{"compound": "K3ClBr2", "space_group": "P-6m2", "method": "PBEsol", "remark": "without LO-TO splitting", "top zone-centre optical mode [cm-1]": 173}
{"compound": "WNbO4", "space_group": "Cmmm", "method": "PET-OMat-S (machine-learned potential)", "remark": "doubtful: it relaxed to a cell whose proportions differ from the given one's by over 8%", "volume [Å3/atom]": 12}
{"compound": "TaNb3AsP3", "space_group": "Pmm2", "method": "MACE-MPA-0 (machine-learned potential)", "compression modulus [GPa]": 203}
{"compound": "MgTiCo6C2", "space_group": "P4/mmm", "method": "PBEsol", "lattice constant a [Å]": 3.721, "unit cell dimension c [Å]": 7.478, "mass per unit volume [g/cm3]": 7.215, "mean nearest-neighbour (NN) spacing [Å]": 2.007}
{"compound": "HGaO2", "space_group": "Pnnm", "method": "LDA", "remark": "doubtful: it includes the strain energy of another functional's geometry", "relative energy vs. the Pmn21 polymorph [meV/atom]": -10.72}
{"compound": "1T-TiSe2", "method": "r2SCAN+D3(BJ)", "lattice constant a [Å]": 3.535, "unit cell dimension c [Å]": 6.035, "mass per unit volume [g/cm3]": 5.233, "mean nearest-neighbour (NN) spacing [Å]": 2.546, "min. Ti–1NN distance [Å]": 2.546, "largest Ti–ligand distance in the first coordination shell [Å]": 2.546, "experimental value": "a = 3.535, c = 6.004 Å (octahedral), density = 5.26 g/cm³ (hexagonal)"}
{"compound": "Cd3SeTe2", "space_group": "Imm2", "system": "+1.5% biaxial strain parallel to (010)", "method": "PBEsol", "volume [Å3/atom]": 32}
{"compound": "fluorite-type Al2Cu", "system": "-2% biaxial strain parallel to (001)", "method": "r2SCAN+D4", "volume [Å3/atom]": 15, "experimental value": "unstrained Al2Cu (I4/mcm): volume = 14.96 Å³/atom (diffraction)"}